CsCl-type LaIn (Pm-3m)
functional: MACE-MPA-0 (machine-learned potential)
cell volume per atom: 30.9 A^3/atom

Pb2Cd2SSe3 (Pm)
functional: DFT (r2SCAN)
cell volume per atom: 25.4 A^3/atom

PbFe3Si2 (No. 187)
functional: hybrid DFT (HSE06)
cell volume per atom: 16.6 A^3/atom

ZnCdSeTe (No. 9)
functional: DFT (r2SCAN)
cell volume per atom: 28.5 A^3/atom

Ca2Ba2SiGeS8 (No. 6)
functional: DFT-PBEsol
cell volume per atom: 24.3 A^3/atom

HfTe2 (No. 166)
functional: rVV10
cell volume per atom: 32.2 A^3/atom

Al7P2As3Bi2 (R3m)
functional: DFT-PBEsol
cell volume per atom: 24.4 A^3/atom

PdMoV2 (No. 129)
functional: r2SCAN-L
cell volume per atom: 14.5 A^3/atom

C2H3AgClN (No. 11), at p = 6 GPa
functional: HSE06+D3(BJ)
cell volume per atom: 10.7 A^3/atom

ScZn2LiSe4 (No. 121), at p = 1.5 GPa
functional: hybrid DFT (HSE06)
cell volume per atom: 23.9 A^3/atom

Zn4Sr2Ba2Si3Ge (No. 107)
functional: DFT (LDA)
cell volume per atom: 22.9 A^3/atom

La2Mg (No. 63)
functional: SevenNet-l3i5 (machine-learned potential)
cell volume per atom: 33.1 A^3/atom

Al2BN2P (No. 44)
functional: DFT (r2SCAN)
cell volume per atom: 11.1 A^3/atom

MgHfF6 (Fm-3m)
functional: TM
cell volume per atom: 15.5 A^3/atom

Nb3Ag2 (Fmmm)
functional: HISS
cell volume per atom: 17.6 A^3/atom

YNaO2 (No. 194), +2% axial strain in the [11-20] direction
functional: BLYP
cell volume per atom: 15.0 A^3/atom
measured: unstrained YNaO2 (C2/c): volume 13.62 Å³/atom (diffraction)

WPt5 (P-62m), +2% uniaxial strain along [1-100]
functional: EAM (force field)
cell volume per atom: 15.8 A^3/atom

Cd3AuBa (No. 107)
functional: hybrid DFT (HSE06)
cell volume per atom: 27.7 A^3/atom

PbF2 (No. 225)
functional: r2SCAN+SOC
cell volume per atom: 17.3 A^3/atom
measured: volume 17.46 Å³/atom (diffraction)

ZnHg3CdSTe4 (No. 8)
functional: MACE-MPA-0 (machine-learned potential)
cell volume per atom: 33.1 A^3/atom

InPO4 (No. 82)
functional: hybrid DFT (HSE06)
cell volume per atom: 18.1 A^3/atom
measured: InPO4 (Cmcm): volume 11.75 Å³/atom (diffraction)

Sn2Zn4AuCuCa2 (No. 38)
functional: PET-OMAD-S (machine-learned potential)
cell volume per atom: 20.1 A^3/atom

Sc4As3S (No. 65)
functional: HISS
cell volume per atom: 19.6 A^3/atom

In2Sc3YN6 (No. 156), biaxial ε∥ = +1.5%, (10-10) plane
functional: r2SCAN-L
cell volume per atom: 12.6 A^3/atom